Computed values

DFT-r2SCAN predicts that ZnTi$_{6}$Sb in Pm$\bar{3}$, #200 has a field gradient Vzz (Ti) of 3.30 ×10²¹ V/m², a field gradient's asymmetry (Ti) of 0.90, a quadrupole coupling size (Ti) of 19.7 MHz, a highest NQR line (Ti) of 3.86 MHz, a field gradient Vzz (Zn) of -0.29 ×10²¹ V/m² and a field gradient's asymmetry (Zn) of 0.20.
r2SCAN with HSE06 band edges gives Nb on Zr's site in CaZr2TeO8 in Cmmm (in the growth that favours it most) a formation energy with Fermi level in mid gap of 0.03 eV.
DFT-r2SCAN predicts that GaZrLa in P4/nmm, #129 has a Curie Weiss temperature of 101 K.
r2SCAN shifted to the HSE06 gap predicts that Sr3GeN3 in R-3 has a direct absorption at 589 nm of 5.3 per μm and an efficiency of an ideal solar cell 0.5 μm thick by direct absorption of 18.8 %.
r2SCAN+rVV10 predicts that GaGeTe on GeSe has an interface dipole of -0.127 eV.
r2SCAN+rVV10 predicts that bilayer LiC5N2H3O4(H2O) has a work of separation of 0.403 J/m², a shear stiffness of 20.5 GPa/nm and a gap between the layers' outermost nuclei of -0.059 Å.
DFT-r2SCAN gives the 189Os Mössbauer spectrum of OsTlF$_{6}$ in R$\bar{3}$m, #166 a quadrupole coupling (Os) of -1.62 mm/s, a field gradient Vzz (Os) of -2.28 ×10²¹ V/m² and a field gradient's asymmetry (Os) of 0.01.
Experiment gives GeTe (R3m) a shear modulus of 20 GPa (resonant ultrasound spectroscopy at room temperature), a Young's modulus of 50.9 GPa (resonant ultrasound spectroscopy at room temperature) and a Poisson's ratio of 0.27 (resonant ultrasound spectroscopy at room temperature). MS2 gives alpha-GeTe in R3m, #160 an isotropic shear modulus of 36.2 GPa, an isotropic Young's modulus of 85.4 GPa, an isotropic Poisson's ratio of 0.179, an elastic constant C11 of 110 GPa, an elastic constant C12 of 16.7 GPa and an elastic constant C13 of 25.9 GPa.
HSE06+SOC gives electrons in CsGaS2-mC16 in C2/c a Seebeck coefficient at 300 K (doping 1e+20 per cm³) of -186 μV/K.
r2SCAN+rVV10 gives Mo$_{2}$C(010) (Pbcn)/GdAlO$_{3}$(110) (Pnma) (remark: this method failed a lab check: work of separation) a work of separation of 2.10 J/m².
DFT-r2SCAN gives trigonal EuSnTeO6 in P312 a rms displacement at 298 K (O, c) of 0.094 Å and a rms displacement at 298 K (O, perpendicular to c) of 0.088 Å.
r2SCAN with HSE06 band edges gives La on the Ba site in PtZnBa$_{3}$O$_{6}$ in R$\bar{3}$c, #167 (in the growth environment that most promotes this defect) (remark: further charges may be stable) a formation energy with Fermi level in mid gap of 1.22 eV.
r2SCAN+SOC predicts that holes in ZnYGe in P6$_{3}$/mmc, #194 (remark: The undoped crystal's own electrons and holes change the coefficient by 10 μV/K or more up to 10²¹ per cm³ at 300 K, up to 10²¹ at 600 K and up to 10²¹ at 900 K, and the second set's often at heavier doping and lower temperature too. Those values, of which some even have their sign reversed, hang on the overlap, and on giving electrons and holes the same relaxation time. r2SCAN can close a real gap. HSE06 gives these bands no gap) has a Seebeck coefficient at 900 K (doping 1e+20 per cm³) of -19 μV/K.
DFT-r2SCAN predicts that InHfAu$_{2}$ in P4/mmm, #123 has a field gradient Vzz (Au) of -2.33 ×10²¹ V/m², a field gradient's asymmetry (Au) of 0.00, a quadrupole coupling size (Au) of 30.9 MHz, a highest NQR line (Au) of 15.4 MHz and a field gradient Vzz (Hf) of 9.78 ×10²¹ V/m².
r2SCAN+rVV10 with HSE06 band edges gives a CaMoO$_{4}$(112) (I4$_{1}$/a)/PbSe(111) (Fm$\bar{3}$m) heterostructure (remark: this method missed its lab check) a conduction offset (film less substrate) of 0.07 eV.
GW (G0W0 from r2SCAN) predicts that Ga$_{2}$Ag$_{2}$SeS$_{3}$ in C2, #5 has a computed least direct gap of 2.32 eV, a computed band gap with spin-orbit coupling of 2.31 eV and a computed least direct gap with spin-orbit coupling of 2.31 eV.
r2SCAN with HSE06 band edges predicts that interstitial O in ordered Hf$_{0.875}$Zr$_{0.125}$O$_{2}$ in P$\bar{1}$, #2 has a transition level above valence band (+2/+1) of 0.59 eV.
r2SCAN+SOC gives Ba$_{3}$BN$_{3}$ in P4/mmm, #123 (remark: The undoped crystal's own electrons and holes change the coefficient by 10 μV/K or more up to 10¹⁸ per cm³ at 600 K and up to 10¹⁹ at 900 K, and the second set's often at heavier doping and lower temperature too. Those values hang on the gap, and on giving electrons and holes the same relaxation time. r2SCAN usually makes a gap too narrow. HSE06 gives these bands a gap of 1.31 eV) a undoped Seebeck coefficient (c, 900 K) of -209 μV/K.
r2SCAN+SOC gives Li4CrTaO6 in C2 an orbital moments (spins along [1 0 0.13], Cr) of -0.022 μB.
DFT-r2SCAN gives the 189Os Mössbauer spectrum of OsYGeSi in P2$_{1}$/m, #11 an isomer shift against a source of ¹⁸⁹Ir (Os) of -0.03 mm/s, a quadrupole coupling (Os) of -9.40 mm/s, a field gradient Vzz (Os) of -13.2 ×10²¹ V/m² and a field gradient's asymmetry (Os) of 0.32.
r2SCAN+SOC gives Gd$_{2}$GeCl$_{2}$ in P$\bar{3}$m1, #164 an orbital moments (spins along [0.08 0.17 1], Gd) of 0.012 μB.
DFT-r2SCAN predicts that the 193Ir Mössbauer spectrum of IrLaPF in P4/nmm, #129 has a quadrupole splitting (Ir) of -1.60 mm/s, a field gradient Vzz (Ir) of -10.4 ×10²¹ V/m² and a field gradient's asymmetry (Ir) of 0.00.
r2SCAN+SOC gives CrTiB$_{4}$ in Immm, #71 a magnetic anisotropy constant of 0.095 MJ/m³, a magnetic anisotropy energy of 0.029 meV per magnetic atom, a magnetic anisotropy field of 0.55 T, a magnetic hardness parameter of 0.79 and a bound on the energy product of 38 kJ/m³.
r2SCAN+SOC gives MnLiSb in P4/nmm, #129 an orbital moments (spins along c, Mn) of 0.030 μB and an orbital moments (spins along a, Mn) of 0.024 μB.
r2SCAN+SOC predicts that CoNiRh2 in I-4m2 has an orbital moments (spins along [110], Co) of 0.095 μB and an orbital moments (spins along [110], Ni) of 0.061 μB.
r2SCAN+rVV10 predicts that RhBa$_{2}$ in P6$_{3}$mc, #186 has a states at Fermi level of 0.47 per eV per atom and an unenhanced Sommerfeld coefficient of 3.33 mJ/(mol K²).
When InCuTe2 (I-42d) is measured, the band gap is 0.95 eV (chalcopyrite, 298 K). r2SCAN+rVV10 with independent particles and G0W0's gap, where absorption reaches 1 per μm predicts that chalcopyrite InCuTe$_{2}$ (structure relaxed with r2SCAN+rVV10) has a computed optical gap of 1.00 eV.
r2SCAN with HSE06 band edges gives a W-on-Y antisite in WYN$_{3}$ in P2$_{1}$/m, #11 a zero phonon line (hole capture at charge +2) of 1.43 eV, a relaxation energy (hole capture at charge +2) of 0.56 eV, a mean phonon energy (hole capture at charge +2) of 63 meV, a lower bound on the Huang Rhys factor (hole capture at charge +2) of 8.8, a classical barrier to nonradiative capture (hole capture at charge +2) of 0.34 eV and an emission peak if radiative (hole capture at charge +2) of 0.87 eV.
r2SCAN with HSE06 band edges predicts that Mo on the W site in triclinic WO$_{3}$ in P$\bar{1}$, #2 (Wyckoff 2i, x = 0.26, y = 0.03, z = 0.78, growth conditions giving the defect its lowest formation energy) has a formation energy with Fermi level in mid gap of 0.06 eV.
r2SCAN+rVV10 gives Na2SrZnBi2 in Pmc21 a states at Fermi level with spin-orbit coupling of 0.008 per eV per atom.
DFT-HSE06 predicts that a substitutionally disordered alloy of B$_{0.946}$Ga$_{0.054}$N in P6$_{3}$/mmc, #194 (remark: The cell didn't keep the structure that is given, since its layers have bonded to each other (one Ga-N contact between them has closed from 3.33 to 2.06 Å), so its values are those of a distorted form) has a computed band gap of 5.31 eV.
r2SCAN+SOC predicts that Ti2MnRh3 in Cmmm has a magnetic anisotropy constant of 0.048 MJ/m³ and a magnetic anisotropy energy of 0.026 meV per magnetic atom.